Simulation summary

HfTiBi in I4/mmm by r²SCAN => volume 21.7 Å³ per atom
GdYSc2O6 in Pmc21 by GGA-PBE => volume 13.8 Å³ per atom
Li5Mn3F12 in P1 by r2SCAN+U => volume 11.0 Å³ per atom
BaMg(CO3)2 in R-3c by GGA-PBE => volume 12.7 Å³ per atom [expt.: BaMg(CO3)2 (R32): volume = 12.21 Å³/atom (diffraction)]
WF3 in Pm-3m by HSE => volume 17.2 Å³ per atom
Li2BeTeBr2 in R3m by r²SCAN => volume 24.2 Å³ per atom
MnCr2Se3S in Cm by r²SCAN => volume 19.8 Å³ per atom
Li15Mg2Si3 in R-3m by GGA-PBE => volume 16.4 Å³ per atom
Li5GeAs3 in Imm2 by r²SCAN => volume 18.2 Å³ per atom
CaAl2F8 in C222 by HSE => volume 15.1 Å³ per atom
SrRh3Ga2 in P6/mmm by r²SCAN => volume 17.6 Å³ per atom
Ba5(BO3)3Cl in C2221 by r²SCAN => volume 17.2 Å³ per atom
KBaAu3Sb2 in R-3m by r2SCAN+rVV10 => volume 30.0 Å³ per atom
Li3GaP2 in I-42d, nonmagnetic calculation by GGA-PBE => volume 16.4 Å³ per atom
CeCo5P3 in Cmcm by GGA-PBE => volume 12.9 Å³ per atom
LaNi3Si3 in Pm-3n by r²SCAN => volume 17.3 Å³ per atom